r2SCAN meta-GGA run on rhombohedral ordered Ge0.5Si2.5N4 (R-3m), carbon atom occupying a nitrogen lattice site (CN) (next to 4 Si), 1 of 16 replaced finished: calculated largest eigenvalue gap in the neighborhood of the Fermi level = 1.466 eV, calculated E_gap (HOMO-LUMO) = 0.000 eV
r2SCAN meta-GGA run on monoclinic Ge3C (P2/m), neutral carbon self-interstitial (C_i), Ge-rich environment, 32 atoms per supercell finished: defect formation energy = -1.03 eV
DFT (PBEsol) run on orthorhombic Si2CGe (Pmn21) finished: average volume per atom = 14.8 Å³ per atom
optB88-vdW run on rhombohedral Li2MgMn3O8 (R-3m), neutral fluorine at an interstitial site (F_i), 28-atom cell, chemical potentials of the pure elements (remark: doubtful: it includes the strain energy of another functional's geometry) finished: defect formation energy = 0.00 eV
PET-OMat-S (machine-learned potential) run on tetragonal CuAg2TaSe4 (P-42m) (remark: doubtful: the cell and its end members may not have kept one structure) finished: ΔE_mix vs. P-43m Cu3TaSe4 and P-43m Ag3TaSe4 = -6.126 meV atom⁻¹
DFT (PBEsol) run on Y4Ti3SnO14 (R-3m) (remark: doubtful) finished: hole effective mass m_h* harmonically averaged over directions = 1.103 mₑ
PW91 run on TaMo5 (Cmmm), (010) surface, 20.2 Å film (remark: doubtful) finished: near-Fermi-level density of states (DOS, window half-width ≈ 0.2 eV) = 0.692 states/eV per atom
DFT (PBE) run on tetragonal Cs5Sr2Bi2Sb (I4mm) finished: formation energy = -0.55 eV atom⁻¹
PBE+D4 run on cinnabar HgTe, indium atom occupying a mercury lattice site (InHg), 1 of 12 replaced (remark: doubtful: it includes the strain energy of another functional's geometry) finished: substitution energy E_sub = -0.22 eV
r2SCAN meta-GGA run on monoclinic PbSn2O3 (P21/m), bismuth atom occupying a tin lattice site (BiSn) (site 2 of 2), 1 of 8 replaced finished: near-Fermi-level density of states (DOS, window half-width ≈ 0.4 eV) = 0.084 states/eV per atom
DFT (PBEsol) run on corundum-type In2O3(0001) slab (R-3c), film thickness 7.3 Å finished: ionization potential (IP) = 6.72 eV [lab value: In2O3 (Ia-3): ionisation energy 8.15 eV]
DFT (PBE) run on tetragonal SrTiO3 (I4/mcm) finished: average volume per atom = 12.3 Å³ per atom [lab value: volume 11.84 Å³/atom (diffraction)]
DFT (PBE) run on Mg2Sn2As3 (R3m) finished: formation energy = -0.21 eV atom⁻¹
DFT (PBEsol) run on Cs5RbCl6 (P-3m1), (10-10) surface, 4.2 Å film finished: ionization potential (IP) = 4.94 eV
DFT (PBEsol) run on Zr2PtZn (P4mm), (110) surface, 7.1 Å film finished: γ_surf = 1.64 J/m2
HSEsol run on InSb3Te6, neutral tellurium vacancy (VTe) (site 1 of 6) in a sheet, 20 atoms/cell (remark: doubtful) finished: ionization potential (IP) = 4.66 eV
DFT (PBEsol) run on orthorhombic Ti2CN(001) slab (Pmmn), film thickness 12.0 Å finished: work function φ = 3.95 eV
DFT (PBE) run on orthorhombic PtCo2Si6(001) slab (Immm), film thickness 17.1 Å finished: calculated band-gap energy = 0.00 eV
PET-OMat-S+D3(BJ) (machine-learned potential) run on monoclinic WMoS2Te2 (Cm) finished: G_H = 27.61 GPa, polycrystalline Young's modulus (Hill) = 69.67 GPa, polycrystalline Poisson's ratio ν (Hill average) = 0.262
r2SCAN+SOC run on Hf3ZrMo2N6 (R3) finished: near-Fermi-level density of states (DOS, window half-width ≈ 0.4 eV) = 0.434 states/eV per atom
RPBE run on LaYP2O8 (I-4m2), neutral P vacancy (site 2 of 2), 36-atom cell finished: cell spin magnetic moment = 5.001 μ_B, largest on-site spin moment = 1.127 μ_B
PW91 run on ZrTi3Li4 (I4mm) finished: bulk elastic modulus = 35 GPa
DFT (PBEsol) run on NiCu5 (C2/m) finished: average volume per atom = 11.1 Å³ per atom
r2SCAN meta-GGA run on tetragonal La3TeS2 (I4/mmm) finished: formation energy = -2.16 eV atom⁻¹